With r2SCAN, we obtain for NbMo3CN3 (P3m1) (+2.4% biaxial strain parallel to (0001)) a volume of 10.7 Å³/atom.
With TM, we obtain for CuPdAu7 (P-31c) (remark: doubtful: it includes the strain energy of another functional's geometry) an energy relative to the P312 order of 2.308 meV/atom.
With r2SCAN, we obtain for Pb2NiF6 (P-3m1) (on the lattice of Ba2NiF6) (remark: doubtful) a hole mass (harmonic mean over directions) of 8.511 m_e.
Calculations on WZnAl2 (Pmm2) with SCAN (remark: doubtful: it includes the strain energy of another functional's geometry) yield an energy relative to the I4/mmm structure of 119.5 meV/atom.
Calculations on Pd6AuAg (P4/mmm) with PBEsol yield a volume of 15.1 Å³/atom.
Calculations on TaV3Co4Ge4 (Cc) with HSE12 yield a theoretical band gap of 0.00 eV.
With LDA, we obtain for TiSiGe (Fdd2) (under uniaxial strain of +3% in the [100] direction) a volume of 14.6 Å³/atom.
Calculations on MgGe5O6 (P4mm) (at a pressure of 3 GPa) with rev-vdW-DF2 yield a theoretical band gap of 0.84 eV.
With PBEsol, we obtain for LaCoZn6 (P4/mmm) (remark: not the ground state; without LO-TO splitting) a highest zone-center phonon of 239 cm-1.
With SevenNet-0 (machine-learned potential), we obtain for Nb3Al4 (Immm) (remark: doubtful: it relaxed to a cell whose proportions differ from the given one's by over 8%; without LO-TO splitting) a highest zone-center phonon of 379 cm-1.
Calculations on ordered Mg0.125Zn0.875O (Cm) (+1.6% biaxial (100) strain at constant perpendicular cell length) with vdW-DF-C09 yield a hole mass (harmonic mean over directions) of 0.599 m_e.
Calculations on Ta8Zn (I4/mmm) with r2SCAN yield a volume of 17.7 Å³/atom.
As measured, unstrained Na2FeC5N6H4O3 (Pnnm) has an optical gap of 2.45 eV (single crystal, along a, 100 K, polarized absorption). With r2SCAN, we obtain for Na2FeC5N6H4O3 (Pnnm) (-1% biaxial strain parallel to (001)) a theoretical band gap of 2.63 eV.
Calculations on CoPd5 (Cmmm) (uud spin arrangement) with PBEsol (remark: doubtful) yield an energy relative to the parallel start of 125.4 meV per Co atom.
With HSE06, we obtain for RbKNaSb (P-3m1) a theoretical smallest direct gap of 0.870 eV, a shear modulus (Hill average) of 9.29 GPa, a Young's modulus (Hill average) of 22.87 GPa, an elastic constant C11 of 30.33 GPa, an elastic constant C12 of 9.15 GPa and an elastic constant C13 of 6.73 GPa.
With PBEsol, we obtain for Tl2BaPtO4 (I-4m2) (remark: doubtful: a missing or small moment may come from starting with too little spin, or none) a theoretical band gap of 0.00 eV.
With PBEsol, we obtain for ordered Si2Se2.5S0.5 (C2/m) a density of states within about 0.2 eV of the Fermi level of 0.258 states/eV per atom.
Calculations on NbV2Se4Te2 (P3m1) (spins ferromagnetic) with r²SCAN+D3(BJ) (remark: doubtful: it includes the strain energy of another functional's geometry) yield a formation energy of -0.68 eV/atom.
Calculations on dolomite CaMgC2O6 with PBEsol yield an electron effective mass of 1.85 m_e.
With rVV10, we obtain for C24H15F6O8PTe8 (P-1) a lowest optical phonon at the zone centre (negative if imaginary) of -1013 cm⁻¹.
With HSE06, we obtain for Sc4Sb2PSe (P4/mmm) (in the unit cell of Sc4As2PSe) a density of states within about 0.2 eV of the Fermi level of 0.205 states/eV per atom, a shear modulus (Hill average) of 67.61 GPa, a Young's modulus (Hill average) of 172.7 GPa, an elastic constant C11 of 307.2 GPa, an elastic constant C12 of 38.37 GPa and an elastic constant C13 of 41.31 GPa.
With r2SCAN, we obtain for Ni2GeS4 (Fd-3m) a density of 4.530 g/cm³, a mean distance to the nearest neighbour of 2.327 Å, a lattice constant a of 9.772 Å and a mean distance from the S site to its first shell of neighbours of 2.327 Å.
Experimentally, Kr (solid, Fm-3m) has a band gap of 11.7 eV (from Wannier series limit, n=2 and 3 lines, optical exciton series). With revTPSS, we obtain for Kr (Fm-3m) a theoretical smallest direct gap of 7.870 eV.
Calculations on Ti5Au (P4/mmm) with PET-OMat-S (machine-learned potential) yield a shear modulus (Hill average) of 47.32 GPa, a Young's modulus (Hill average) of 123.4 GPa, an elastic constant C11 of 170.2 GPa, an elastic constant C12 of 53.14 GPa, an elastic constant C13 of 87.57 GPa and an elastic constant C33 of 145.1 GPa.
With HSE06, we obtain for RbPbCl3 (R-3) (+1.6% biaxial (11-20) strain at constant perpendicular cell length) a mean distance to the nearest neighbour of 2.912 Å, a shortest distance from Rb to its first shell of neighbours of 3.299 Å and a longest distance from Rb to its first shell of neighbours of 3.432 Å.
With PET-OMat-S (machine-learned potential), we obtain for MgCd3Se2Te2 (P3m1) a lowest optical phonon at the zone centre (negative if imaginary) of 26.66 cm⁻¹.
With HSE06, we obtain for MnCl2 (Cmc21) a magnetic moment of 0.00 μB/atom.
With LDA, we obtain for PdCuGa2 (P4/mmm) a density of states within about 0.2 eV of the Fermi level of 0.305 states/eV per atom and a mean Fermi velocity of 8.366 10⁵ m/s.
With PBEsol, we obtain for ordered Sn0.5Ge0.5 (P63mc) a volume of 28.5 Å³/atom.
With r2SCAN, we obtain for CdAlInS2Te2 (C2) a mean distance from the In site to its 4 nearest neighbours of 2.651 Å.
Calculations on Ti5WMn4 (P4/mmm) (at 12 GPa) with r2SCAN yield a lattice constant a of 2.921 Å, a lattice constant c of 15.06 Å, a density of 8.304 g/cm³, a mean distance to the nearest neighbour of 2.522 Å, a shortest distance from Ti to its first shell of neighbours of 2.474 Å and a longest distance from Ti to its first shell of neighbours of 2.921 Å.
With r2SCAN, we obtain for Hf2NbGa2 (P4/mbm) a density of states within about 0.2 eV of the Fermi level of 0.793 states/eV per atom, a shear modulus (Hill average) of 90.63 GPa, a Young's modulus (Hill average) of 224.7 GPa, an elastic constant C11 of 265.0 GPa, an elastic constant C12 of 86.05 GPa and an elastic constant C13 of 98.96 GPa.